{"compound": "MoWTaN3", "space_group": "R3", "system": "+1.5% (0001) biaxial strain", "method": "DFT-r2SCAN", "DOS within ~0.2 eV of E_F [states/eV per atom]": 0.489, "energy difference ΔE with respect to the unstrained lattice [meV per atom]": 9.387, "average in-plane stress (σ_xx + σ_yy)/2 (tensile > 0) [GPa]": 9.686}
{"compound": "PtZrSe4", "space_group": "P2/m", "method": "PBE+D3(BJ)", "heat of formation [eV per atom]": -0.76}
{"compound": "Ge2Bi2Te5", "space_group": "Cm", "method": "DFT-PBEsol", "calculated lowest direct bandgap [eV]": 0.349}
{"compound": "ordered CdS0.75Te0.25", "space_group": "P3m1", "method": "PBEsol+D3", "C44 [GPa]": 9.95, "Voigt-Reuss-Hill Poisson ratio ν_VRH": 0.409, "longitudinal wave speed c_L in a polycrystal [km s⁻¹]": 3.928, "transverse wave speed c_T in a polycrystalline solid [km s⁻¹]": 1.543, "elastic-constant Debye temperature T_D [K]": 176.1}
{"compound": "ordered MoS0.25Se1.75", "space_group": "Cm", "method": "r²SCAN+rVV10", "average volume per atom [A^3/atom]": 20.4}
{"compound": "V2Te3", "space_group": "P-31c", "method": "PET-OMat-S (machine-learned potential)", "average volume per atom [A^3/atom]": 25.0}
{"compound": "Li2TaNbO6", "space_group": "R3", "system": "+3.6% uniaxial strain along [0001], other dimensions held", "method": "DFT (LDA)", "CBM effective mass [m₀]": 1.09}
{"compound": "YFe3", "space_group": "R-3m", "system": "+1.6% biaxial strain in the (0001) plane, other dimensions held", "method": "DFT-PBE", "net magnetization [μ_B/atom]": 1.47, "lab value": "unstrained YFe3 (R-3m): net moment 1.22 μB/atom (at a low temperature)"}
{"compound": "ordered W0.75Mo0.25S2", "space_group": "Imm2", "system": "-1.6% (010) biaxial strain", "method": "PBE+D3(BJ)", "remark": "doubtful", "CBM effective mass [m₀]": 0.48}
{"compound": "VS2", "space_group": "P6_3/mmc", "method": "PBE+D3(BJ)", "orientation-averaged ρλ product [10⁻¹⁶ Ω m²]": 20.36, "bulk resistivity × MFP, basal plane [10⁻¹⁶ Ω m²]": 17.62, "c-axis resistivity scaling figure of merit (ρ_0λ) [10⁻¹⁶ Ω m²]": 29.52}
{"compound": "InCuTe2", "space_group": "C2/m", "system": "+1% (100) biaxial strain", "method": "LAK", "DOS within ~0.2 eV of E_F [states/eV per atom]": 0.604, "avg. Fermi velocity v_F [10⁵ m/s]": 5.453}
{"compound": "CdCl2", "space_group": "Fm-3m", "method": "DFT (LDA)", "ΔE (vs. R-3m phase) [meV per atom]": 177.7}
{"compound": "wurtzite InAs", "space_group": "P6_3mc", "method": "DFT-HSE06", "calculated lowest direct bandgap [eV]": 0.474, "lab value": "InAs (wurtzite, P63mc): band gap 0.48 eV (nanostructure, 10 K, polarized photocurrent spectroscopy)"}
{"compound": "PbO", "system": "2D sheet", "method": "DFT (LDA)", "conduction band minimum below the vacuum level [eV]": 2.31}
{"compound": "ZrMnO3", "space_group": "R3c", "system": "-3% equibiaxial strain in (0001), other strain components zero", "method": "DFT-PBE", "maximum local spin moment [μB]": 4.254, "energy difference ΔE with respect to the unstrained lattice [meV per atom]": 29.45, "average in-plane stress (σ_xx + σ_yy)/2 (tensile > 0) [GPa]": -13.03}
{"compound": "ordered Ta0.25Nb0.75", "space_group": "Fm-3m", "system": "-2% (001) biaxial strain", "method": "PET-OMAD-S (machine-learned potential)", "energy difference ΔE with respect to the unstrained lattice [meV per atom]": 6.702, "average in-plane stress (σ_xx + σ_yy)/2 (tensile > 0) [GPa]": -3.339}
{"compound": "AgCoO2", "space_group": "R-3m", "system": "on the lattice of NaCoO2", "method": "DFT-PBEsol", "bulk modulus B_0 [GPa]": 288}
{"compound": "ScAlN2", "space_group": "C2/m", "system": "-0.8% biaxial strain in the (010) plane", "method": "DFT-PBEsol", "lattice constant a [angstrom]": 9.945, "unit-cell parameter b [angstrom]": 3.033, "c lattice constant [angstrom]": 5.217, "crystallographic density D_x [g/cc]": 4.278, "avg. NN distance r_NN [angstrom]": 2.087, "shortest N–neighbor distance in the first coordination shell [angstrom]": 2.052}
{"compound": "TaTiB2", "space_group": "R-3m", "system": "using the TiTaC2 cell parameters", "method": "DFT-PBE", "avg. NN distance r_NN [angstrom]": 2.195, "mean bond length between the B site and its 6 nearest neighbours [angstrom]": 2.206}
{"compound": "PbSnGe2", "space_group": "Pmm2", "system": "-2.4% (100) biaxial strain", "method": "PET-OMAD-S (machine-learned potential)", "energy difference ΔE with respect to the unstrained lattice [meV per atom]": 7.129, "average in-plane stress (σ_xx + σ_yy)/2 (tensile > 0) [GPa]": -1.671}
{"compound": "AlCu", "space_group": "P-6m2", "system": "+1.6% biaxial strain in the (0001) plane", "method": "PBEsol+D3(BJ)-ATM", "average volume per atom [A^3/atom]": 13.1, "lab value": "unstrained AlCu (C2/m): volume 14.03 Å³/atom (diffraction)"}
{"compound": "alpha-Sn", "method": "DFT-PBEsol", "remark": "doubtful", "crystallographic density D_x [g/cc]": 5.683, "lab value": "density 5.75 g/cm³ (grey tin, 293 K)"}
{"compound": "CoRu6Mo3", "space_group": "P3m1", "system": "-2.25% (0001) biaxial strain", "method": "DFT-r2SCAN", "net magnetization [μ_B/atom]": 0.18}
{"compound": "NiPt3GeSi3", "space_group": "Pm", "method": "MACE-MPA-0 (machine-learned potential)", "average volume per atom [A^3/atom]": 14.9}
{"compound": "cubic LaCoO3", "space_group": "Pm-3m", "system": "at 5 GPa", "method": "DFT (LDA)", "remark": "doubtful: the result may owe much to the strain of another method's geometry", "DOS within ~0.2 eV of E_F [states/eV per atom]": 0.853, "spin polarization near the Fermi level [%]": -80.31, "maximum local spin moment [μB]": 1.260}
{"compound": "WSeTe", "space_group": "P-6m2", "method": "PBE0@PBE", "calculated lowest direct bandgap [eV]": 1.847}
{"compound": "LuSc2LaO6", "space_group": "R3", "method": "r²SCAN+D3(BJ)-ATM", "bulk modulus B_0 [GPa]": 156}
{"compound": "Pb2SiSe4", "space_group": "P21/c", "system": "+1.5% biaxial strain in the (001) plane", "method": "PET-OMAD-S (machine-learned potential)", "energy difference ΔE with respect to the unstrained lattice [meV per atom]": 1.054, "average in-plane stress (σ_xx + σ_yy)/2 (tensile > 0) [GPa]": 0.294}
{"compound": "Pd5In3", "space_group": "Pbam", "method": "PET-OMat-S (machine-learned potential)", "heat of formation [eV per atom]": -0.53}
{"compound": "ordered In0.5Ga0.5Te", "space_group": "P4/mmm", "method": "DFT-PBEsol", "DOS within ~0.2 eV of E_F [states/eV per atom]": 0.433}
{"compound": "ordered Tl2Ga0.5Al0.5Sb3", "space_group": "Pm", "system": "using the In4GaAlSb6 cell parameters", "method": "DFT-r2SCAN", "avg. NN distance r_NN [angstrom]": 2.731, "mean bond length between the Tl site and its 4 nearest neighbours [angstrom]": 2.838}
{"compound": "L12 Pt3In", "space_group": "Pm-3m", "system": "-1.6% biaxial strain in the (111) plane", "method": "DFT-PBEsol", "lattice constant a [angstrom]": 3.970, "crystallographic density D_x [g/cc]": 18.59, "avg. NN distance r_NN [angstrom]": 2.778, "shortest In–neighbor distance in the first coordination shell [angstrom]": 2.778, "first-shell In bond distance (max.) [angstrom]": 2.836, "lattice strain perpendicular to the (111) planes [%]": 1.494, "lab value": "unstrained Pt3In (Pm-3m): a = 3.988 Å (diffraction); unstrained Pt3In (yixunite, Pm-3m): density 18.33 g/cm³ (given as specific gravity)"}